- Pb6SSe5 (C2/m): HISS cell volume per atom 28.6 Å³ per atom
- SnSiC (Imm2): DFT-PBEsol cell volume per atom 16.9 Å³ per atom
- ordered PtSi₀.₅Ge₁.₅ (#6): DFT-r2SCAN cell volume per atom 17.3 Å³ per atom
- Sr2Ga3Al (Cm): r²SCAN+SOC cell volume per atom 23.7 Å³ per atom
- NbPdRh₂ (#123): DFT-PBEsol cell volume per atom 14.5 Å³ per atom
- HfPd₂Si₄V (#123): PET-MAD-S 1.6 (machine-learned potential) cell volume per atom 14.1 Å³ per atom
- eta-AuSn4 (Ccce), +0.8% biaxial strain in the (001) plane: DFT-PBEsol cell volume per atom 25.1 Å³ per atom [experimental value: unstrained AuSn4 (Aea2): volume 24.84 Å³/atom (diffraction)]
- Sc5YN6 (Pmmm): DFT-PBEsol cell volume per atom 11.7 Å³ per atom
- ordered Hf₀.₅Ti₀.₅Au (#99), 5 GPa: DFT-PBEsol cell volume per atom 17.1 Å³ per atom
- Cs2KRbO4Cl2 (Cm): BEEF-vdW cell volume per atom 30.6 Å³ per atom
- S₂Se₅TeZr₄ (#1): r²SCAN+D3(BJ) cell volume per atom 25.8 Å³ per atom
- FeB-type hafnium monosilicide (#62): DFT-r2SCAN cell volume per atom 16.9 Å³ per atom [experimental value: volume 16.97 Å³/atom (diffraction)]
- AlCu₆Mg (#225): r²SCAN+D3(BJ)-ATM+SOC cell volume per atom 12.3 Å³ per atom
- C₂SbSiTa₄ (#187): DFT-r2SCAN cell volume per atom 14.7 Å³ per atom
- Pt₅Ru (#65): r²SCAN+rVV10 cell volume per atom 14.8 Å³ per atom
- Br₂NbTe₂ (#2): rVV10 cell volume per atom 30.1 Å³ per atom
- ordered Sr₀.₅Ca₀.₅F₂ (#65): DFT (LDA) cell volume per atom 16.7 Å³ per atom
- ordered Ge₀.₅Si₀.₅S₂ (#82): PBEsol+D3(BJ) (remark: doubtful: it relaxed to a cell whose proportions differ from the given one's by over 8%) cell volume per atom 20.8 Å³ per atom
- Mg₂Se₃TeZn₂ (#160): PET-OMAD-S (machine-learned potential) cell volume per atom 25.7 Å³ per atom
- LiBSnO4 (I-4): PBEsol+D3(BJ) cell volume per atom 11.0 Å³ per atom
- AsCdGeSb (#9): DFT-r2SCAN cell volume per atom 28.3 Å³ per atom
- CaAl₂Si₂O₈ (CAS2) (#147): rigid-ion Morse (force field) cell volume per atom 12.4 Å³ per atom [experimental value: CaAl2Si2O8 (P-1): volume 12.86 Å³/atom (diffraction)]
- Al₄Ca₃Cd₂ (#189): DFT-PBEsol cell volume per atom 22.8 Å³ per atom
- O₂SZn₃ (#6): DFT-HSE06 cell volume per atom 14.3 Å³ per atom